Computed values

formula	symmetry	case	theory	remark	result	expt.
NaTaS3	R3c	-	DFT-PBEsol	-	hole effective mass mh* harmonically averaged over directions 0.794 m₀	-
BaIn4Si3	P4/mmm	-	PET-MAD-S 1.6 (machine-learned potential)	doubtful: it relaxed to a cell whose proportions differ from the given one's by over 8%	lowest zone-center optical phonon frequency (negative if imaginary) -45.80 cm^-1	-
Cd4TeS3	P-43m	+1.6% uniaxial strain along [111]	DFT-PBEsol	-	lowest zone-center optical phonon frequency (negative if imaginary) 46.03 cm^-1	-
Au5Ba	P6/mmm, no. 191	uniaxially strained by +4.5% along [1-100], zero transverse strain	PBEsol+SOC	doubtful: the k-mesh, or the interpolation on it, may be too coarse	density of states within about 0.2 eV of the Fermi energy 0.457 states/eV per atom	-
Mo2ReS8W	Pmm2, no. 25	-	r2SCAN+D3(BJ)	-	length of lattice vector a 3.164 Å; lattice parameter b 12.31 Å; lattice parameter c 5.504 Å; theoretical density 6.339 g/cm3; nearest-neighbor distance averaged over all atoms 2.391 Å	-
N2OSi2	Cmc2_1, no. 36	-	DFT (LDA)	-	volume per atom 11.5 Å^3/atom	volume = 11.76 Å³/atom (diffraction)
YSc3InN5	R3m	-	DFT-r2SCAN	-	calculated minimum vertical band gap 1.712 eV	-
B2 AlRh	Pm-3m, no. 221	-	DFT-PBEsol	-	theoretical density 8.216 g/cm3; nearest-neighbor distance averaged over all atoms 2.574 Å; length of lattice vector a 2.972 Å; average of the 14 shortest interatomic distances from the Rh site 2.744 Å	density = 8.1 g/cm³ (X-ray), a = 2.986 Å (CsCl type)
Mg3O8Zn5	Pm, no. 6	uniaxial [001] strain of +2%	DFT-r2SCAN	-	effective mass of electrons 0.28 m₀	-
Ge2O5Zn	Cmcm, no. 63	-	rigid-ion Morse (force field)	-	volume per atom 10.6 Å^3/atom	-
IrRu5	R32, no. 155	uniaxially strained by -3% along [11-20], zero transverse strain	vdW-DF-C09	-	density of states within about 0.2 eV of the Fermi energy 0.801 states/eV per atom; ΔE vs. the undeformed cell 25.71 meV atom⁻¹; axial stress under uniaxial loading (tensile positive) -21.59 GPa	-
GeMn3Ni3P2	P-6, no. 174	-	SevenNet-l3i5 (machine-learned potential)	-	volume per atom 11.9 Å^3/atom	-